Q: What does MACE-MPA-0 (machine-learned potential) give for Cs$_2$Hg$_2$KRbTe$_2$ in P4$_2$22?
A: The average volume per atom is 42 Å³/atom.

Task: estimate the rVV10 result for InPbTe in C2/m.
Answer: average volume per atom 39 Å³/atom

Task: estimate the PBEsol result for NaAgTe2O7 in Imma.
Answer: average volume per atom 13 Å³/atom

Task: estimate the r2SCAN result for M-YTaO4 in C2/c.
Answer: average volume per atom 12 Å³/atom
When YTaO4 (P2/c) is measured, the volume is 12.21 Å³/atom (diffraction).

Q: What does PBEsol give for Al$_9$CuRh$_5$ in R3?
A: The average volume per atom is 15 Å³/atom.

Q: What does r2SCAN give for CaNi$_3$Sr in P3m1?
A: The average volume per atom is 24 Å³/atom.

Q: What does MACE-MPA-0 (machine-learned potential) give for MnMoP$_2$ in P6$_3$/mmc?
A: The average volume per atom is 13 Å³/atom.

Q: What does SevenNet-l3i5+D3(BJ) (machine-learned potential) give for F$_6$Li$_2$Si in P321?
A: The average volume per atom is 10 Å³/atom.

Q: What does Stillinger-Weber (force field) give for HgZn2Se3 in Cc?
A: The average volume per atom is 24 Å³/atom.

Task: estimate the r2SCAN result for Li$_3$Lu$_3$S$_5$Se in Cm.
Answer: average volume per atom 20 Å³/atom

Q: What does PBEsol give for Au$_6$GaZn$_8$ in R$\bar{3}$?
A: The average volume per atom is 17 Å³/atom.

Q: What does PET-OMat-S (machine-learned potential) give for BaGaGeSb3 in P21/m?
A: The average volume per atom is 32 Å³/atom.

Q: What does r2SCAN give for Mo3WRu10Cu2 in Imm2?
A: The average volume per atom is 14 Å³/atom.

Task: estimate the N12 result for CaCu$_2$Pd$_2$Zn$_2$ in Imm2.
Answer: average volume per atom 15 Å³/atom

Task: estimate the EAM (force field) result for Ag$_9$Cu in C2/m.
Answer: average volume per atom 17 Å³/atom

Q: What does r2SCAN give for Nb$_3$Pd$_2$ in I4/mmm?
A: The average volume per atom is 17 Å³/atom.

Q: What does r2SCAN give for BaWN3 in C2/m?
A: The average volume per atom is 17 Å³/atom.

Task: estimate the HSE06 result for Pb$_2$S$_2$SnTe in P$\bar{3}$m1.
Answer: average volume per atom 28 Å³/atom

Task: estimate the LDA result for Cd$_3$CsLiO$_4$ in Cm.
Answer: average volume per atom 15 Å³/atom

Task: estimate the MACE-MPA-0 (machine-learned potential) result for BaBiCu in I4$_1$md.
Answer: average volume per atom 32 Å³/atom
Experimentally, BaBiCu (P63/mmc) has a volume of 30.43 Å³/atom (diffraction).

Task: estimate the PET-OMat-S (machine-learned potential) result for AgBaGaMg in R3m.
Answer: average volume per atom 29 Å³/atom

Q: What does PBEsol give for CuMnPd$_6$Pt$_8$ in Cmmm?
A: The average volume per atom is 14 Å³/atom.

Q: What does PBEsol give for CoGe$_2$Zr$_2$ in C2/m?
A: The average volume per atom is 16 Å³/atom.

Task: estimate the r2SCAN result for CrKS$_2$ in P$\bar{3}$m1.
Answer: average volume per atom 21 Å³/atom
As measured, CrKS2 (R-3m) has a volume of 19.99 Å³/atom (diffraction).

Q: What does r2SCAN give for CSnV$_2$ MAX phase?
A: The average volume per atom is 13 Å³/atom.

Q: What does PBEsol give for Co$_2$Ni$_6$ScTi$_3$ in Cm?
A: The average volume per atom is 12 Å³/atom.

Q: What does r2SCAN give for CuGa$_2$LaZn in I$\bar{4}$m2?
A: The average volume per atom is 19 Å³/atom.

Task: estimate the r2SCAN+rVV10 result for GaMg$_4$SiSn$_2$Sr$_4$ in Pm.
Answer: average volume per atom 28 Å³/atom

Task: estimate the r2SCAN result for MoO$_6$Zr$_2$ in C2/m.
Answer: average volume per atom 11 Å³/atom

Q: What does rVV10 give for AsCo$_2$Te$_2$ in P6$_3$/mmc?
A: The average volume per atom is 20 Å³/atom.

Q: What does PBEsol give for In2Al2NP3 in P3m1?
A: The average volume per atom is 20 Å³/atom.

Q: What does rVV10 give for Se$_8$TaZr$_3$ in R$\bar{3}$m?
A: The average volume per atom is 26 Å³/atom.